Calculated properties

NiSi2 [Fm-3m]
functional: SevenNet-0 (machine-learned potential)
V/N: 13 A^3/atom
lab value: volume = 13.17 Å³/atom (diffraction)

RuRh3 [Pm-3m]
functional: PBEsol+D3(BJ)-ATM
V/N: 13 A^3/atom

MoSeTe [#156]
functional: rev-vdW-DF2
V/N: 23 A^3/atom

Si [C2/m]
functional: PBE
V/N: 21 A^3/atom
lab value: Si (Fd-3m): volume = 20.02 Å³/atom (diffraction)

ordered Sn0.5Ge0.5O2 [#13]
functional: MACE-MPA-0 (machine-learned potential)
V/N: 11 A^3/atom

In2GaAs2Sb [Imm2]
functional: r²SCAN
V/N: 29 A^3/atom

ThCl4 [I41/amd]
functional: r2SCAN+D3(BJ)-ATM
V/N: 27 A^3/atom
lab value: volume = 26.88 Å³/atom (diffraction)

CsK3Ag2Bi2 [#6]
functional: SevenNet-0 (machine-learned potential)
V/N: 39 A^3/atom

ordered Li0.5K0.5F [#122]
functional: PBE
V/N: 15 A^3/atom

InGaAsSb [#156]
functional: SevenNet-l3i5 (machine-learned potential)
V/N: 30 A^3/atom

InTe [#160]
functional: vdW-DF-cx
V/N: 36 A^3/atom
lab value: InTe (Fm-3m): volume = 29.22 Å³/atom (diffraction)

YInN2 [#141]
functional: PBEsol
V/N: 13 A^3/atom

ordered PtGe0.5Si0.5 [#26]
functional: PBE
V/N: 16 A^3/atom

Ba2ZrSnO6 [#123]
functional: SevenNet-l3i5 (machine-learned potential)
V/N: 15 A^3/atom

CdHg2S3 [#156]
functional: PBEsol
V/N: 25 A^3/atom

SnSi2CGe2 [Imm2]
functional: PBE
V/N: 20 A^3/atom